HSE12 run on CuMoO₄-III, under biaxial strain of -1.5% in the (010) plane (remark: not the ground state) finished: largest spin moment on one atom = 0.800 μB, energy relative to the unstrained cell = 3.162 meV/atom, mean in-plane stress, positive in tension = -3.009 GPa
hybrid DFT (HSE06) run on LiPr2Se3H [Immm] finished: largest spin moment on one atom = 1.991 μB
DFT (r2SCAN) run on Cs₂RuClBr₅ [I4mm, tetragonal] finished: largest spin moment on one atom = 1.481 μB
hybrid DFT (HSE06) run on MnS₂ [R3̄m, rhombohedral], under biaxial strain of +1.2% in the (0001) plane finished: largest spin moment on one atom = 3.439 μB; vs experiment: unstrained MnS2 (Pa-3): ordered moment 5 μB (for Mn, 4.2 K)
DFT (r2SCAN) run on NaMoAl₂F₆ [Fm3̄m, cubic], same cell size and shape as NaMoTl₂F₆ finished: largest spin moment on one atom = 1.964 μB
TASK run on Na₃MnH₆ [R3̄, rhombohedral], under biaxial strain of -3.6% in the (112̄0) plane finished: largest spin moment on one atom = 3.671 μB
hybrid DFT (HSE06) run on VSnO₄ [Cmmm, orthorhombic] finished: largest spin moment on one atom = 0.876 μB
DFT-LDA run on HfVF₆ [Fm3̄m, cubic] finished: largest spin moment on one atom = 2.560 μB
rev-vdW-DF2 run on MgV₂Te₄ [C2/m, monoclinic] finished: largest spin moment on one atom = 1.983 μB
PBEsol+SOC run on MnO [R3m, rhombohedral] finished: largest spin moment on one atom = 4.022 μB, largest orbital moment on one atom, in size = 0.002 μB; vs experiment: MnO (Fm-3m): ordered moment 4.79 μB (for Mn)
PBEsol+SOC run on Ba3VSe5 [I4/mcm] finished: largest spin moment on one atom = 0.978 μB, largest orbital moment on one atom, in size = 0.025 μB
PBEsol+D3(BJ) run on CuAlF₆ [R3̄, rhombohedral] finished: largest spin moment on one atom = 1.132 μB
LDA+U run on CoSnF₆ [R3̄, rhombohedral] finished: largest spin moment on one atom = 2.696 μB
DFT (r2SCAN) run on Hf₃VP₄ [P3m1, trigonal] (remark: doubtful) finished: largest spin moment on one atom = 1.744 μB
DFT (r2SCAN) run on GdTaO₄ [P2/c, monoclinic], +1.5% shear deformation between [010] and [100] finished: largest spin moment on one atom = 6.929 μB, energy relative to the unstrained cell = 0.646 meV/atom, shear stress = 1.092 GPa
DFT (r2SCAN) run on Cd₂MnI₆ [P3̄1m, trigonal] finished: largest spin moment on one atom = 4.473 μB
DFT (r2SCAN) run on SrVF₆ [R3̄m, rhombohedral], under biaxial strain of +1% in the (112̄0) plane finished: largest spin moment on one atom = 0.833 μB, energy relative to the unstrained cell = -0.584 meV/atom, mean in-plane stress, positive in tension = 0.359 GPa
hybrid DFT (HSE06) run on paramontroseite VO₂ [Pnma, orthorhombic], under biaxial strain of -2% in the (001) plane finished: largest spin moment on one atom = 0.881 μB, energy relative to the unstrained cell = 7.031 meV/atom, mean in-plane stress, positive in tension = -5.235 GPa
mBJ run on NaLi2MoF6 [R-3], -1.5% uniaxial strain along [0001] finished: largest spin moment on one atom = 2.738 μB
DFT (r2SCAN) run on NiSnF6 [R-3], -3% uniaxial strain along [0001] finished: largest spin moment on one atom = 1.772 μB, energy relative to the unstrained cell = 2.211 meV/atom, uniaxial stress, positive in tension = -1.750 GPa
r²SCAN+rVV10 run on VCuNi [P-6m2], on the lattice of VPtNi (remark: doubtful) finished: largest spin moment on one atom = 0.192 μB
DFT (PBEsol) run on Sr2Mn2OTe2F2 [I4/mmm] finished: largest spin moment on one atom = 3.785 μB
DFT (r2SCAN) run on ordered MgScMo₀.₅W₀.₅O₄ [C2/m, monoclinic], at 10 GPa (remark: not the ground state) finished: largest spin moment on one atom = 1.457 μB
hybrid DFT (HSE06) run on NaRuF6 [R-3], -1% biaxial strain in the (0001) plane (remark: doubtful: it relaxed to a cell whose proportions differ from the given one's by over 8%) finished: largest spin moment on one atom = 1.895 μB, energy relative to the unstrained cell = 0.070 meV/atom, mean in-plane stress, positive in tension = -0.042 GPa
mBEEF run on CdMn₂SnO₆ [R3, rhombohedral] finished: largest spin moment on one atom = 4.380 μB
HISS run on LaNiO₄ [P1̄, triclinic], -2% [001] uniaxial strain finished: largest spin moment on one atom = 0.892 μB
RS-DDH run on GdGa₃O₆ [R3, rhombohedral], +1.2% [0001] uniaxial strain finished: largest spin moment on one atom = 6.842 μB
LDA+U run on CoSnCl4F2 [P-1] finished: largest spin moment on one atom = 2.592 μB
HSE06+D3(BJ) run on VSe₂ [R3m, rhombohedral], at 2 GPa finished: largest spin moment on one atom = 1.141 μB
PBEsol+SOC run on RuBr3 [C2/m] finished: largest spin moment on one atom = 0.718 μB, largest orbital moment on one atom, in size = 0.143 μB; vs experiment: RuBr3 (BiI3-type honeycomb, R-3): ordered moment 0.74 μB (for Ru, 3 K, neutron powder diffraction)
hybrid DFT (HSE06) run on LiMn₂IO₆ [R3, rhombohedral] finished: largest spin moment on one atom = 4.245 μB
hybrid DFT (HSE06) run on Rb₂CuBr₃Cl [Amm2, orthorhombic], same cell size and shape as Rb₂AgBr₃Cl finished: largest spin moment on one atom = 0.560 μB